DFT results

cubic Fr2AgAsCl6 (#225), +1.2% equibiaxial strain in (001) by PET-MAD-S 1.6+D3(BJ) (machine-learned potential) → volume 28.2 Å³ per atom
tetragonal BaMgAsBr (#129) by r²SCAN → volume 29.5 Å³ per atom
monoclinic strontium tin lead silicide Sr2SnPbSi (#6) by HSE → volume 31.4 Å³ per atom
orthorhombic B4P2AsSb (#38), pressurized to 7.5 GPa by AM05 → volume 12.9 Å³ per atom
monoclinic strontium gallium oxide SrGa4O7 (#15) by CHGNet 0.3.0 (machine-learned potential) → volume 14.8 Å³ per atom [measured: volume 14.11 Å³/atom (diffraction)]
rhombohedral Ge2Si2C (#160) by LDA → volume 16.2 Å³ per atom
tetragonal Al4P3As (#121), +1.2% axial strain in the [001] direction by LDA → volume 20.7 Å³ per atom
orthorhombic Nb2Mo2CN2 (#44) by GGA-PBEsol → volume 11.3 Å³ per atom
Cd3ZnSe4 (P-43m) by r²SCAN → volume 27.2 Å³ per atom
orthorhombic intermetallic Eu2Mg4AgAu (#38) by HSE → volume 26.2 Å³ per atom
rhombohedral cadmium mercury telluride Cd4HgTe5 (#160) by GGA-PBEsol → volume 34.2 Å³ per atom
orthorhombic intermetallic Ag10PtAu (#69), +1.5% equibiaxial strain in (100) by HSE → volume 17.7 Å³ per atom
monoclinic W3MoSO7 (#6) by HSE06+D3(BJ) → volume 11.9 Å³ per atom
3R-NbS2 by rVV10 → volume 20.0 Å³ per atom
tetragonal yttrium rhodium lead silicide Y4Rh4PbSi3 (#107) by PET-OMat-S (machine-learned potential) → volume 20.1 Å³ per atom
Mg5SSe4 (Immm), at 2 GPa by PET-OMAD-S (machine-learned potential) → volume 19.1 Å³ per atom
tetragonal K2Na2OSe (#99), +1.6% equibiaxial strain in (100) by LDA → volume 21.2 Å³ per atom
hexagonal titanium silicide Ti2Si (#189) by optB86b-vdW → volume 15.6 Å³ per atom
PdPt5Ag2 (Immm), +1.6% uniaxial strain along [001] by GGA-PBEsol → volume 15.3 Å³ per atom
monoclinic Ga4Sb3As (#8) by MACE-MPA-0 (machine-learned potential) → volume 28.3 Å³ per atom
Cd3FeCu2O6 (C2/m) by r²SCAN → volume 11.6 Å³ per atom
Sc2Au2ZnCu (I4/mmm) by PET-MAD-S 1.6 (machine-learned potential) → volume 17.2 Å³ per atom
monoclinic S (#12) by HSE06+D3(BJ) → volume 22.9 Å³ per atom [measured: S (Fddd): volume 25.78 Å³/atom (diffraction)]
full-Heusler VNi2Sn by PET-OMat-S (machine-learned potential) → volume 13.8 Å³ per atom [measured: volume 13.74 Å³/atom (diffraction)]
Cr4Te3Se5 (R3) by SevenNet-0 (machine-learned potential) → volume 20.9 Å³ per atom
Si3C (C2/m) by GFN1-xTB (tight binding) → volume 16.3 Å³ per atom
NiAs-type AlAs, +2.4% equibiaxial strain in (0001) by GGA-PBEsol → volume 18.6 Å³ per atom [measured: unstrained AlAs (F-43m): volume 22.67 Å³/atom (diffraction)]
AgBi3S6 (P-1), +0.8% uniaxial strain along [010] by GGA-PBEsol → volume 23.9 Å³ per atom
Cs2NaIrCl6 (Fm-3m), +0.8% uniaxial strain along [110] by PET-OMAD-S (machine-learned potential) → volume 26.6 Å³ per atom
monoclinic intermetallic Sr4ZnCdBi4 (#8) by SOGGA11 → volume 37.3 Å³ per atom
tetragonal intermetallic ZrScInAl (#139) by PET-OMat-S (machine-learned potential) → volume 20.9 Å³ per atom
Li2GaAlSe4 (I-42m) by HSE → volume 23.0 Å³ per atom